Calculated properties

1. cubic indium(III) nitride, under uniaxial strain of +2.4% in the [111] direction: MS0 calculated bandgap 0.0 eV [experiment: unstrained InN (zincblende, F-43m): band gap 0.61 eV (direct)]
2. alpha-germanium monotelluride: r2SCAN+rVV10 mean atomic volume 27 Å3/atom [experiment: GeTe (Fm-3m): volume 27.27 Å³/atom (diffraction)]
3. Zr6AgIn (Pm-3): r²SCAN D(E) averaged from about 0.2 eV below to about 0.2 eV above E_F 0.895 states/eV per atom
4. YCuZnAl (R3m), on the lattice of CaCuZnAl: r²SCAN calculated bandgap 0.0 eV